{"compound": "Ca2SnO4", "space_group": "Pbam", "method": "PBEsol+D3", "volume per atom [Å^3/atom]": 12.9, "measured": "volume 13.02 Å³/atom (diffraction)"}
{"compound": "rutile WO2", "space_group": "P42/mnm", "system": "+0.5% biaxial strain in the (100) plane", "method": "TM", "volume per atom [Å^3/atom]": 11.2, "measured": "unstrained WO2 (P21/c): volume 11.09 Å³/atom (diffraction)"}
{"compound": "In3Al2As5 (indium aluminum arsenide)", "space_group": "R3m", "system": "ε_[0001] = +4.5%, uniaxial", "method": "MACE-MPA-0 (machine-learned potential)", "volume per atom [Å^3/atom]": 27.6}
{"compound": "Zr4P2Se3S", "space_group": "Pm", "system": "-2.25% uniaxial strain along [100]", "method": "rVV10", "volume per atom [Å^3/atom]": 22.2}
{"compound": "Y2AlN (yttrium aluminum nitride)", "space_group": "C2/m", "method": "hybrid DFT (HSE06)", "volume per atom [Å^3/atom]": 20.1}
{"compound": "Zn2Ga2O5 (zinc gallium oxide)", "space_group": "R3m", "method": "hybrid DFT (HSE06)", "volume per atom [Å^3/atom]": 10.9}
{"compound": "BeMg2ZnTe4", "space_group": "P-42m", "method": "hybrid DFT (HSE06)", "volume per atom [Å^3/atom]": 29.4}
{"compound": "Ga2AlN3 (gallium aluminum nitride)", "space_group": "Imm2", "system": "biaxially strained by +2% in the (001) plane", "method": "mBEEF", "volume per atom [Å^3/atom]": 11.2}
{"compound": "Ba2IrZnO6", "space_group": "Fm-3m", "system": "+1% biaxial strain in the (001) plane", "method": "hybrid DFT (HSE06)", "remark": "not the ground state", "volume per atom [Å^3/atom]": 13.3}
{"compound": "MgIr2Sn2", "space_group": "P-3m1", "system": "+1.5% biaxial strain in the (11-20) plane", "method": "DFT (r2SCAN)", "volume per atom [Å^3/atom]": 19.1}
{"compound": "rhombohedral WS2", "system": "ε_[1-100] = +2.4%, uniaxial", "method": "PET-OMAD-S+D3(BJ) (machine-learned potential)", "volume per atom [Å^3/atom]": 16.7, "measured": "unstrained WS2 (R3m): volume 17.74 Å³/atom (diffraction)"}
{"compound": "L12 FePd3", "space_group": "Pm-3m", "method": "MACE-MPA-0 (machine-learned potential)", "volume per atom [Å^3/atom]": 14.8}
{"compound": "luzonite-type Ga3AlAs4", "method": "DFT (r2SCAN)", "volume per atom [Å^3/atom]": 22.8}
{"compound": "Hf3Fe2Ni", "space_group": "P4/mmm", "method": "PET-OMat-S (machine-learned potential)", "volume per atom [Å^3/atom]": 15.6}
{"compound": "In7NP3As3", "space_group": "R3m", "method": "HISS", "volume per atom [Å^3/atom]": 24.7}
{"compound": "BaCO3", "space_group": "R3m", "system": "-1% biaxial strain in the (0001) plane", "method": "DFT (r2SCAN)", "volume per atom [Å^3/atom]": 14.9, "measured": "unstrained BaCO3 (Pnma): volume 15.23 Å³/atom (298 K, diffraction)"}